Computed values

With PBE+D3(BJ), we obtain for a C atom occupying a N lattice site (CN) (site 3 of 8) in ordered Ge₀.₅Si₂.₅N₄ in Pm, monoclinic (1 in 16) a largest atomic spin magnetic moment of 0.801 Bohr magnetons.
With PET-MAD-S 1.6 (machine-learned potential), we obtain for MgLu2 in R32 an elastic stiffness c44 of 15.15 GPa, a frequency of the highest optical mode at Γ in the computed cell of 198.1 cm-1, a Poisson's ratio (Voigt–Reuss–Hill average) of 0.374, an isotropic aggregate VP of 2.769 km s⁻¹, a S-wave velocity of the polycrystalline material of 1.242 km s⁻¹ and a Debye temperature from elastic constants of 139.8 K.
Calculations on Al substituting for Pt in a sheet of PtS2 (25% Al) with revTPSS yield a work function of 6.47 eV.
With DFT-PBE, we obtain for an As atom occupying a Te lattice site (AsTe) (site 2 of 4) in ordered Cd₀.₇₅Hg₀.₂₅Te in R3m, rhombohedral (25% As) an a-axis lattice constant of 4.572 Å, a c-axis lattice parameter of 45.57 Å, an average distance from the dopant site to its 4 nearest neighbors of 2.697 Å and a volume change per atom of -5.585 %.
With DFT-PBEsol, we obtain for ZrO2 in Pca21 an a-axis lattice constant of 5.256 Å, a unit-cell edge length b of 5.050 Å and a c-axis lattice parameter of 5.070 Å. In the lab, ZrO2 (Pca21) shows a = 5.26, b = 5.068, c = 5.077 Å (diffraction, on the paper's own axes).
With DFT-PBE, we obtain for the (10-10) surface of 6H-ZnS in P63mc (7.8 Å film) a calculated Eg^dir of 0.928 eV. When bulk ZnS (6H, P63mc) is measured, the band gap is 3.84 eV.
Calculations on beta-tin(IV) nitride in P6₃/m, hexagonal with PET-OMat-S (machine-learned potential) (remark: without LO-TO splitting) yield an ω_max(Γ) of 734 cm-1.
Calculations on InAlGa₂O₆ in R3, rhombohedral with DFT-PBEsol yield an elastic stiffness c44 of 77.91 GPa, a frequency of the highest optical mode at Γ in the computed cell of 662.8 cm-1, an E_mix (ref. InAl₃O₆ and InGa₃O₆, both R3) of 2.127 meV/atom, a Poisson's ratio (Voigt–Reuss–Hill average) of 0.309, an isotropic aggregate VP of 7.246 km s⁻¹ and a S-wave velocity of the polycrystalline material of 3.809 km s⁻¹.
With rev-vdW-DF2, we obtain for a neutral Ti-on-Si antisite defect (TiSi) (site 3 of 4) in TiTaSi₄ in Amm2, orthorhombic (30-atom cell) a mean density of states in a window of roughly ±0.4 eV centred on EF of 0.420 states/eV per atom.
Calculations on WGeSi in I4mm with DFT-PBEsol yield an elastic stiffness c13 of 103.1 GPa, an elastic stiffness c33 of 455.8 GPa, an elastic stiffness c44 of 177.7 GPa, a Poisson's ratio (Voigt–Reuss–Hill average) of 0.188, an isotropic aggregate VP of 6.260 km s⁻¹ and a S-wave velocity of the polycrystalline material of 3.880 km s⁻¹.
With DFT-PBEsol, we obtain for a P atom occupying a Ge lattice site (PGe) (site 2 of 7) in ordered Si₀.₅Ge₀.₅ in R3m, rhombohedral (4.76% P) a calculated maximum gap around the Fermi energy of 0.272 eV and a calculated energy gap between occupied and unoccupied states of 0.000 eV. As measured, Si0.5Ge0.5 (alloy, amorphous) has an optical gap of 1.45 eV (film, hydrogenated a-Si,Ge:H, about 50 at.% Ge, glow discharge, Tauc plot).
With DFT-PBEsol, we obtain for a (110)-oriented Fe₂PtNi surface in Pmmm, orthorhombic (4.2 Å film) a mean density of states in a window of roughly ±0.2 eV centred on EF of 1.180 states/eV per atom, a spin polarization around the Fermi energy of -63.18 % and a largest atomic spin magnetic moment of 2.942 Bohr magnetons.
With EAM (force field), we obtain for a neutral Al interstitial in hcp Al in P63/mmc (72-atom cell, from the pure elements) a defect formation energy of 1.95 eV.
Calculations on Cl substituting for C (next to 6 Zr) in Zr3TiC4 in Pm-3m (1 in 16) with DFT-r2SCAN yield a substitutional energy of 0.45 eV.
With LDA (VWN), we obtain for a S atom occupying a N lattice site (S_N) (site 2 of 4) in Ti₄V₃MoN₄ in Pmm2, orthorhombic (25% S) a mean density of states in a window of roughly ±0.4 eV centred on EF of 0.813 states/eV per atom.
With DFT-PBEsol, we obtain for the (010) surface of PdNiSi2 in Pmc21 (17.5 Å film) an average nearest-neighbor distance ⟨dNN⟩ of 2.326 Å, an extent of the slab's atomic coordinates along the surface normal of 16.36 Å and a separation of the closest pair of atoms of 2.287 Å.
Calculations on a Zr atom occupying a Hf lattice site (ZrHf) in 1T-hafnium(IV) selenide (1 in 9) with PBE+D3(BJ) yield a substitutional energy of -0.04 eV.
With DFT (LDA), we obtain for NaGe3P3 in Pmc21 an a-axis lattice constant of 3.596 Å, a unit-cell edge length b of 8.173 Å and a c-axis lattice parameter of 10.19 Å. Experimentally, it has a = 3.628, b = 8.407, c = 10.332 Å (93 K, diffraction, on the paper's own axes).
With DFT-r2SCAN, we obtain for a P atom occupying a Se lattice site (PSe) in ordered CdS₀.₇₅Se₀.₂₅ in P3m1, trigonal (11.1% P) an a-axis lattice constant of 4.195 Å, a c-axis lattice parameter of 13.72 Å, an average distance from the dopant site to its 4 nearest neighbors of 2.496 Å and a volume change per atom of -0.344 %.
Calculations on a sheet of Sn2S3Se in Cm (1 layer) with PBE+D3(BJ) yield an average nearest-neighbor distance ⟨dNN⟩ of 2.604 Å, a thickness d from the bottommost to the topmost atom of 3.114 Å, an a-axis lattice constant of 3.700 Å and a unit-cell edge length b of 6.399 Å.
Calculations on a neutral Be vacancy (VBe) (site 2 of 3) in Be₃Cu in C2/m, monoclinic (24-atom cell, Cu-rich) with DFT (LDA) yield a defect formation energy of 0.84 eV.
With DFT-PBE, we obtain for a (100)-oriented CuNbO₃ surface in C2/m, monoclinic (5.1 Å film) an E_vac − E_VBM of 6.04 eV.
Calculations on a nanosheet of Zr₂Ti₂Te₅Se₃ with DFT-PBE yield an average nearest-neighbor distance ⟨dNN⟩ of 2.694 Å, a thickness d from the bottommost to the topmost atom of 3.700 Å, an a-axis lattice constant of 7.565 Å, a unit-cell edge length b of 13.16 Å, a mean Se–neighbor distance (3 nearest neighbors) of 2.617 Å and a mean Te–neighbor distance (3 nearest neighbors) of 2.866 Å.
Calculations on Nb substituting for Re in cubic ReO3 in Pm-3m (1 in 8) with DFT-r2SCAN (remark: doubtful) yield a substitutional energy of -3.62 eV.
Calculations on a (001)-oriented rock-salt zirconium mononitride surface in Fm3̄m, cubic (9.1 Å film) with optB88-vdW yield a work function of 2.48 eV. Experimentally, ZrN (Fm-3m) has a work function of 3.9 eV.
Calculations on a (100)-oriented BaAgNiP₂ surface in I4̄m2, tetragonal (6.2 Å film) with DFT-PBEsol yield an average nearest-neighbor distance ⟨dNN⟩ of 2.451 Å, an extent of the slab's atomic coordinates along the surface normal of 4.858 Å and a separation of the closest pair of atoms of 2.172 Å.
Calculations on a (001)-oriented ZnSb₂ surface in Pa3̄, cubic (9.8 Å film) with DFT (LDA) yield a surface formation energy of 0.40 J/m².
Calculations on a (100)-oriented copper disulphide surface in Pnnm, orthorhombic (11.8 Å film) with DFT-PBEsol yield a mean density of states in a window of roughly ±0.2 eV centred on EF of 0.454 states/eV per atom.
With DFT-PBEsol, we obtain for the (112̄0) surface of millerite (nickel monosulfide) (18.8 Å film) a work function of 5.26 eV.
With DFT-PBE, we obtain for GaAlN2 in Pmn21 a ΔEf of -0.93 eV/atom.
With PET-OMat-S (machine-learned potential), we obtain for a (100)-oriented NbMoAs₂ surface in Imm2, orthorhombic (5.0 Å film) a surface formation energy of 1.39 J/m².
Calculations on a (010)-oriented Sc₂GaN₃ surface in Immm, orthorhombic (6.8 Å film) with DFT-PBEsol yield a conduction band minimum below the vacuum level of 3.12 eV.